orthorhombic B2NP (Pmn2_1, no. 31) (pressurized to 3 GPa) was studied in GFN1-xTB (tight binding), where its calculated E_gap equals 1.96 eV. Ti8Mo2NiPt (I4/mmm) was studied in HSE03, where its calculated E_gap equals 0.00 eV. Within DFT (r2SCAN), cubic BiIrSe (P2_13, no. 198) is found to have a calculated E_gap of 0.79 eV. Within DFT-PBEsol, Y3Fe2Mg (P4/mmm) is found to have a calculated E_gap of 0.00 eV. Within CAM-B3LYP, cubic AlIrZrMg (F-43m, no. 216) is found to have a calculated E_gap of 3.79 eV. Within DFT (LDA), K2CsNbO4 (I-4) is found to have a calculated E_gap of 3.25 eV. wurtzite ZnO was studied in GW (G0W0 from PBE), where its calculated E_gap equals 2.02 eV. As measured, ZnO (P63mc) has a band gap of 3.4 eV. orthorhombic Ni2LaSbAs (Cmcm, no. 63) was studied in HISS, where its calculated E_gap equals 0.00 eV. Within WC, tetragonal Hg4Cu3Au (P4/mmm, no. 123) is found to have a calculated E_gap of 0.00 eV. tetragonal Mo10ScLa (I4/mmm, no. 139) was studied in SOGGA, where its calculated E_gap equals 0.00 eV. monoclinic Y2LaF3At6 (Cm, no. 8) was studied in HSE06+D3(BJ), where its calculated E_gap equals 2.83 eV. Within SCAN+rVV10, Zn5S2Te3 (I-4m2) is found to have a calculated E_gap of 1.57 eV. Within HSE12s, tetragonal Ni6GeAs (P4/mmm, no. 123) (in the unit cell of Ni6SnAs) is found to have a calculated E_gap of 0.00 eV. Within HISS, trigonal WAlScO6 (P-31c, no. 163) is found to have a calculated E_gap of 5.15 eV. Within HISS, rhombohedral In5P2AsSb2 (R3m, no. 160) is found to have a calculated E_gap of 0.21 eV. trigonal Zn2Co2Ge (P-3m1, no. 164) (-2.4% [11-20] uniaxial strain, lateral dimensions fixed) was studied in hybrid DFT (HSE06), where its calculated E_gap equals 0.00 eV. Within HSE06+D3(BJ), CrIrTe (Cmcm) is found to have a calculated E_gap of 0.00 eV. Within evGW0@PBEsol, trigonal Al2InSc3N6 (P3m1, no. 156) is found to have a calculated E_gap of 1.63 eV. cubic SrSiO3 (Pm-3m, no. 221) (-2.4% [110] uniaxial strain, lateral dimensions fixed) was studied in RS-DDH, where its calculated E_gap equals 5.74 eV. Within PBE0, MgLa2GeO6 (R-3) (at 20 GPa) is found to have a calculated E_gap of 6.72 eV. Within HSE06+D3(BJ), monoclinic InSe is found to have a calculated E_gap of 1.37 eV. As measured, InSe (phase not stated) has a band gap of 1.25 eV. Li2SrSe2 (P-3m1) was studied in DD-r²SCANH, where its calculated E_gap equals 4.53 eV. Within DFT (LDA), Rb2PbBrI3 (Immm) is found to have a calculated E_gap of 1.76 eV. Within DFT (LDA), MgTe (R-3m) is found to have a calculated E_gap of 1.98 eV. In experiments on MgTe (F-43m), the band gap is 3.6 eV. trigonal InAg2LaO4 (P-3m1, no. 164) was studied in r²SCAN+D3(BJ)-ATM, where its calculated E_gap equals 0.94 eV. B20 RuSi (biaxially strained by +2.25% in the (001) plane, cell otherwise fixed) was studied in HSE12s, where its calculated E_gap equals 0.65 eV. Measurements on unstrained RuSi (P213) find a band gap of 0.31 eV (activated resistivity). Within GW (G0W0 from r²SCAN), orthorhombic CdCaBaP2 (Cmc2_1, no. 36) is found to have a calculated E_gap of 1.66 eV. Within r²SCAN+rVV10, cubic In5Mg3Pd4 (P-43m, no. 215) is found to have a calculated E_gap of 0.00 eV. trigonal SnSi2 (P3m1, no. 156) (+3.6% (0001) biaxial strain) was studied in r²SCAN0 (remark: doubtful), where its calculated E_gap equals 0.94 eV. Within HISS, monoclinic Sn4Te4SeS (P2/m, no. 10) is found to have a calculated E_gap of 0.00 eV. Within WC, Ru7Al2 (P-3m1) is found to have a calculated E_gap of 0.00 eV. Sr3Zn (P4/mmm) was studied in DFT-PBEsol, where its calculated E_gap equals 0.00 eV.